Calculated properties

Task: estimate the LDA result for K2TlTaSe4 in I-42m (-3.6% biaxial strain in the (001) plane, other dimensions held).
Answer: theoretical lowest direct band-gap energy E_dir 1.879 eV

Q: What does r²SCAN give for AlGa2As2Sb in P3m1 (remark: doubtful: the gap is so narrow that the bands may be crossed or inverted)?
A: The theoretical lowest direct band-gap energy E_dir is 0.085 eV.

Q: What does DD-r2SCANH give for Ba2HfS2Se2 in I4/mmm?
A: The theoretical lowest direct band-gap energy E_dir is 1.803 eV.

Task: estimate the r²SCAN result for chalcopyrite MgSnP2 (+1.2% uniaxial strain parallel to [110]).
Answer: theoretical lowest direct band-gap energy E_dir 1.718 eV

Task: estimate the HSE06 result for BaAg2S2 in I41/amd.
Answer: theoretical lowest direct band-gap energy E_dir 3.248 eV

Measurements on AlSb (F-43m) find a smallest direct gap of 2.39 eV (extrapolated to 0 K).
Task: estimate the r²SCAN result for AlSb in F-43m.
Answer: theoretical lowest direct band-gap energy E_dir 2.032 eV

Task: estimate the GFN1-xTB (tight binding) result for GeSi7 in P-43m (-1.2% uniaxial strain parallel to [111]).
Answer: theoretical lowest direct band-gap energy E_dir 0.167 eV

Q: What does r2SCAN+D3(BJ)-ATM give for InSbS3 in Cmc21?
A: The theoretical lowest direct band-gap energy E_dir is 1.417 eV.

Task: estimate the WC result for InAlPAs in Pmm2.
Answer: theoretical lowest direct band-gap energy E_dir 0.957 eV

In experiments on ScCuS2 (P3m1), the smallest direct gap is 2.3 eV (optical absorption).
Task: estimate the GW (G0W0 from r2SCAN) result for ScCuS2 in P-421m.
Answer: theoretical lowest direct band-gap energy E_dir 1.710 eV

Task: estimate the mTASK result for Ca2ZrSnN4 in P2/m (at 4 GPa).
Answer: theoretical lowest direct band-gap energy E_dir 2.291 eV

Q: What does PBEsol+SOC give for Hf3S4Se2 in P3m1?
A: The theoretical lowest direct band-gap energy E_dir is 1.144 eV.